DFT results

PET-OMAD-S (machine-learned potential) predicts that Hf3ZrMo8 in R3m (+1.6% biaxial strain in the (0001) plane) has an energy relative to the unstrained cell of 5.963 meV/atom and a mean in-plane stress, positive in tension of 3.432 GPa.

DFT (PBE) predicts that rutile-type RuO<sub>2</sub> has a calculated band gap of 0.0 eV. As measured, it has a band gap of 0 eV (rutile, metallic, no gap).

DFT (PBE) gives dhcp Pd a density of states within about 0.2 eV of the Fermi level of 2.276 states/eV per atom, a mean Fermi velocity of 2.232 10⁵ m/s and an energy relative to the fcc structure of 12.03 meV/atom.

PBE+D3(BJ) predicts that ZrMoS4 in P-6m2 (+1.6% uniaxial strain along [0001]) has a mean transverse strain of -0.054 %.

MACE-MPA-0 (machine-learned potential) gives Fe3Ni2 in Fmmm a bulk modulus of 189 GPa. When Fe0.60Ni0.40 (alloy, Fm-3m) is measured, the bulk modulus is 129 GPa (paramagnetic-state modulus).

MACE-MPA-0 (machine-learned potential) gives cubic SrMgTi<sub>2</sub>O<sub>6</sub> in Fm-3m, No. 225 a formation energy of -3.0 eV/atom.

DFT (PBE) gives trigonal Pb<sub>2</sub>CdS<sub>3</sub> in P-3m1, No. 164 a hole mass (harmonic mean over directions) of 0.489 m_e, a shear modulus (Hill average) of 22.34 GPa, a Young's modulus (Hill average) of 59.46 GPa, an elastic constant C11 of 85.35 GPa and an elastic constant C12 of 46.90 GPa.

DFT (r2SCAN) predicts that cubic Sr<sub>2</sub>NiMoSe<sub>6</sub> in Fm-3m, No. 225 has a magnetic moment of 0.2 μB/atom.

LAK gives La2PtCdGe2 in P-6m2 (remark: doubtful: it includes the strain energy of another functional's geometry) a formation energy of -0.9 eV/atom.

MACE-MPA-0 (machine-learned potential) predicts that tetragonal BaPbTi<sub>2</sub>O<sub>6</sub> in P4/mmm, No. 123 has a volume of 13 Å³/atom.

DFT (PBE) predicts that cubic double perovskite Ba<sub>2</sub>BiTaO<sub>6</sub> (-0.75% [001] uniaxial strain) has a hole mass (harmonic mean over directions) of 0.365 m_e, an energy relative to the unstrained cell of 0.727 meV/atom and a uniaxial stress, positive in tension of -1.744 GPa.

DFT (PBEsol) gives monoclinic ordered Ge<sub>0.875</sub>Sn<sub>0.125</sub> in Cm, No. 8 a formation energy of 0.0 eV/atom.

DFT (PBE) predicts that defect chalcopyrite ZnGa<sub>2</sub>Se<sub>4</sub> (+1% (001) biaxial strain) has a strain normal to the (001) plane of -0.930 %.

DFT (LDA) predicts that orthorhombic HfVSi<sub>2</sub> in Pmn2<sub>1</sub>, No. 31 (remark: doubtful: differences from other cells or methods may come from unequal k-meshes, smearings or other settings) has a lowest optical phonon at the zone centre (negative if imaginary) of 127.8 cm⁻¹.

PW91 gives IrCo3 in Pm-3m (on the lattice of TaCo3) (remark: doubtful) a mean Fermi velocity of 2.779 10⁵ m/s.

HSE06@PBE predicts that tetragonal CdMgZn<sub>2</sub>Se<sub>4</sub> in P-42m, No. 111 (+0.8% (110) biaxial strain) has a calculated band gap of 2.0 eV.

DFT (LDA) gives hexagonal Nb<sub>2</sub>VN<sub>3</sub> in P-6m2, No. 187 (under an applied pressure of 16 GPa) a volume of 9 Å³/atom.

mBJ gives MgSiO<sub>3</sub> ilmenite (-1% (0001) biaxial strain) (remark: doubtful) a hole mass (harmonic mean over directions) of 4.088 m_e.

PET-OMat-S (machine-learned potential) predicts that ZrTi3Si4 in Pm has a bulk modulus of 142 GPa.

PBEsol+D3(BJ) predicts that cubic antiperovskite Na<sub>3</sub>OCl (-2% (111) biaxial strain) has a volume of 17 Å³/atom. In the lab, unstrained Na3OCl (Pm-3m) shows a volume of 18.18 Å³/atom (diffraction).

DFT (PBE) gives β-quartz SiO<sub>2</sub> (under an applied pressure of 2.5 GPa) a volume of 14 Å³/atom. In experiments on SiO2 (P6222) at ambient pressure, the volume is 13.23 Å³/atom (diffraction).

DFT (LDA) predicts that PtCuAl in Fmmm (remark: doubtful: it includes the strain energy of another functional's geometry) has a formation energy of -0.2 eV/atom.

DFT (PBE) gives trigonal ordered Ga<sub>0.75</sub>Al<sub>0.25</sub>N in P3m1, No. 156 (+2% [0001] uniaxial strain) a volume of 12 Å³/atom.

LAK gives orthorhombic Ni<sub>5</sub>AuSn<sub>2</sub> in Amm2, No. 38 (-4.5% [010] uniaxial strain) a density of states within about 0.2 eV of the Fermi level of 0.500 states/eV per atom.

DFT (PBEsol) predicts that HfSiO4 in Cmmm has a bulk modulus of 259 GPa.

GFN1-xTB (tight binding) predicts that monoclinic Ti<sub>5</sub>Nb<sub>2</sub>N<sub>7</sub> in C2/m, No. 12 (ordered, space group C2/m, 48% unlike pairs) has a volume of 9 Å³/atom.

HSE06@PBE predicts that rhombohedral Zr<sub>3</sub>Ge<sub>3</sub>N<sub>8</sub> in R3, No. 146 has a calculated band gap of 2.3 eV.

DFT (LDA) gives MnCoAs in P4/nmm a formation energy of -0.2 eV/atom.

DFT (PBEsol) gives TaPtAl2 in Pmc21 (-1% uniaxial strain along [001]) a longest distance from Ta to its first shell of neighbours of 2.917 Å and a mean transverse strain of 0.349 %.

DFT (PBEsol) predicts that PtNi2 in I4/mmm has a density of states within about 0.2 eV of the Fermi level of 1.628 states/eV per atom, a mean Fermi velocity of 2.811 10⁵ m/s, a spin polarisation near the Fermi level of -72.63 % and a largest spin moment on one atom of 0.770 μB.

LAK predicts that tetragonal Y<sub>2</sub>AgGa in P4/mmm, No. 123 (under an applied pressure of 1.5 GPa) has a density of states within about 0.2 eV of the Fermi level of 0.580 states/eV per atom and a mean Fermi velocity of 4.110 10⁵ m/s.

DFT (PBE) predicts that InScSi2O7 in C2 (remark: doubtful: it includes the strain energy of another functional's geometry) has a formation energy of -2.6 eV/atom.